Calculated properties

orthorhombic Cd2 I1 Sb1 in Pna21, #33 was studied in r²SCAN+rVV10, where its calculated E_gap equals 1.18 eV. Within r²SCAN+rVV10, CsSrAsSe4 in Pnma is found to have a shear modulus G of 7 GPa and a Young's modulus E of 19 GPa. CaB6 in Pm-3m was studied in DFT (r2SCAN), where its B_0 equals 155 GPa. Experimentally, it has a bulk modulus of 170 GPa (powder, synchrotron XRD in a diamond anvil cell at room temperature). Within r²SCAN+U, a (22-1)-oriented surface of monoclinic Hg3 O4 W1 in C2/c, #15 is found to have a surface formation energy of 0.24 J m-2. Within r²SCAN+U, monoclinic Al1 Mo1 O6 Y2 in P21/c, #14 is found to have a ΔE_f of -3.33 eV atom⁻¹. trigonal ordered MgTe0.5Se0.5 in P3m1, #156 (start: r²SCAN) was studied in GW (G0W0 from r²SCAN), where its calculated E_gap equals 3.55 eV. monoclinic Bi2 Pb5 Te8 in C2/m, #12 was studied in hybrid DFT (HSE06) (remark: without spin-orbit coupling), where its calculated E_gap equals 0.15 eV. tetragonal Be2 Ge1 P2 S1 in I-4m2, #119 (temperature: 300) was studied in Boltzmann equation in PET-MAD, on a structure that the potential relaxed and DFT didn't, where its Tr(κ_L)/3 at 300 K (BTE, ML interatomic potential) equals 57.86 W/(m K), its MLIP-BTE lattice thermal conductivity κ_L in the best-conducting direction at 300 K equals 71.58 W/(m K), its smallest eigenvalue of κ_lat (ML potential, phonon BTE, T = 300 K) equals 30.41 W/(m K), its highest-to-lowest directional ratio of lattice thermal conductivity κ_l at 300 K obtained by solving the BTE with a machine learning potential (MLP) equals 2.35, its average lattice thermal conductivity without isotope scattering at 300 K from the Boltzmann transport equation with a machine-learned interatomic potential equals 65.38 W/(m K) and its mean ratio of phonon linewidth to phonon frequency at 300 K from the Boltzmann equation with MLIP force constants equals 0.34 %. tetragonal Al2 Os1 Pt1 in P4/mmm, #123 was studied in DFT (r2SCAN), where its density ρ equals 13.31 g/cm^3, its energy relative to competing phases equals -16 meV/atom, its E_coh per atom equals 6.09 eV atom⁻¹ and its N(E_F) equals 0.13 per eV per atom. A (110)-oriented surface of orthorhombic Ru1 Tc1 Y1 in Cmcm, #63 was studied in DFT (r2SCAN), where its surface formation energy equals 1.93 J m-2. trigonal Bi1 La2 Na1 S1 Se1 in P-3m1, #164 (wavelength: 248) was studied in hybrid DFT (HSE06), where its index of refraction at λ = 248 nm (HSE06) equals 2.62 and its birefringence at 248 nm from the HSE06 band structure equals 0.323. monoclinic B4 Ba5 F2 O10 in C2/c, #15 was studied in DFT (r2SCAN), where its electronic contribution to the dielectric constant from r2SCAN equals 2.93. Within DFT (r2SCAN), tetragonal Be3 Mg1 S4 in I-42m, #121 is found to have a density ρ of 2.29 g/cm^3, an energy relative to competing phases of 68 meV/atom and an E_coh per atom of 4.38 eV atom⁻¹. orthorhombic Be1 Cs4 Te8 Zn5 in I222, #23 was studied in DFT (r2SCAN), where its density ρ equals 5.05 g/cm^3, its energy relative to competing phases equals 5 meV/atom and its E_coh per atom equals 2.63 eV atom⁻¹. Within DFT (r2SCAN), orthorhombic Ag2 Li1 S4 Sb1 in Pmn21, #31 is found to have a volume of 23.5 Å^3/atom. monoclinic Ga1 O4 V1 in P2/c, #13 was studied in HSEsol, where its low-frequency dielectric constant equals 6.6. orthorhombic In1 Sb1 Te1 Zn1 in Pca21, #29 (temperature: 300) was studied in derived from AMSET without the carriers' screening of phonons (r²SCAN's bands fitted to HSE06's, with spin-orbit coupling), and from the phonons' Boltzmann equation (r²SCAN), where its dimensionless figure of merit at 600 K, optimized over hole concentration, with the phonon thermal conductivity scaled from 300 K equals 0.24. rhombohedral ordered Mg0.375Cd0.625Se2 in R-3, #148 was studied in hybrid DFT (HSE06), where its calculated minimum direct energy gap equals 2.13 eV. Within DFT (r2SCAN), monoclinic Al1 Ga1 H2 Nb2 Ti4 in C2, #5 is found to have a B_0 of 140 GPa. Within r²SCAN+rVV10, monoclinic As2 Ta1 in C2/m, #12 is found to have a width of the energy window where the principal components of Re ε differ in sign of 0.00 eV, a CIELAB chroma of 1, a L* of 75, an a* value of -1, a b* (yellowness/blueness) of 0.0 and a solar absorptance of a flat surface of 53 %. triclinic La2 O9 Se3 in P-1, #2 was studied in DFT (r2SCAN), where its magnetic moment per atom equals 0.00 Bohr magnetons per atom. Within an independent-particle absorption spectrum (r²SCAN, shifted to HSE06's gap), GeTe2Se2S6O18F6 in P-1 (gap: HSE06, wavelength: 589, thickness: 500) is found to have a calculated optical absorption edge minus bandgap of 0.01 eV, a refractive index at a wavelength of 589 nm of 3.22 and a double refraction for 589 nm light of 3.338. Within DFT (PBEsol), a (11-20)-oriented surface of rhombohedral Cu3 Ga6 Y2 Zn8 in R-3m, #166 is found to have a surface formation energy of 1.07 J m-2. Within r²SCAN+rVV10, GeSiSe3 in C2/m is found to have a κ_L along a at 300 K (BTE, r2SCAN) of 3.39 W/(m K), a phonon thermal conductivity along b at 300 K from r²SCAN Boltzmann transport calculations of 10.00 W/(m K), a κ_L,c(300 K) from DFT (r2SCAN) + phonon BTE of 0.79 W/(m K), a mean free path above which phonons carry half of the heat at 300 K (Boltzmann transport, r²SCAN) of 21.7 nm, a direction-averaged phonon thermal conductivity of the isotopically pure crystal at 300 K from the Boltzmann transport equation with r2SCAN of 4.93 W/(m K) and a proportion of heat-carrying phonon scattering due to four-phonon interactions in an r2SCAN BTE calculation at 300 K of 9.0 %.